| Compound | Space group | Case | Theory | Result | measured |
|---|---|---|---|---|---|
| face-centered cubic Pt | - | (111)-oriented surface, film 9.2 angstroms in thickness | PBE | E_surf 1.45 J/m^2 | Pt (Fm-3m): mean surface energy = 2.28 J/m² (at the melting point) |
| Ni2In3 | P-3m1 | - | PBE | atomic volume 18.3 Å3/atom | volume = 17.65 Å³/atom (diffraction) |
| KNaSb2O6 | R3 | - | r²SCAN | calculated energy gap 3.44 eV | - |
| ordered NaCl₀.₅Br₀.₅ | R3̄m | (101̄0)-oriented surface, film 10.8 angstroms in thickness | PBE | nearest-neighbor distance averaged over all atoms 2.737 Å; slab thickness between the outermost nuclei 9.766 Å; shortest interatomic contact 2.602 Å | - |